First-principles data

| formula | symmetry | system | method | remark | result | measured |
|---|---|---|---|---|---|---|
| O₄PbSn₃ | Cm | at 0.5 gigapascals | rev-vdW-DF2 | - | lattice parameter a 5.086 Å; unit-cell edge length b 4.709 Å; c 11.93 Å; ρ 7.293 g/cm3; average nearest-neighbor distance 2.168 Å; shortest Sn nearest-neighbour distance 2.122 Å | - |
| Ge₂N₂O | Cmc2₁ | (100)-plane biaxial strain: +1.2% | MACE-MPA-0 (machine-learned potential) | - | cell volume per atom 14.4 A^3/atom | unstrained Ge2N2O (Cmc21): volume = 13.68 Å³/atom (diffraction) |
| CoCr₄CuO₈ | F-43m | - | DFT-PBEsol | not the ground state; doubtful | electronic DOS in a window of about ±0.4 eV centered on the Fermi energy 0.370 states/eV per atom; electron spin polarization in an energy window around E_F 97.41 %; maximum site-projected spin moment 2.249 μ_B | - |
| SeTeW | - | atomically thin sheet | hybrid DFT (HSE06) | - | theoretical smallest direct gap 2.020 eV | - |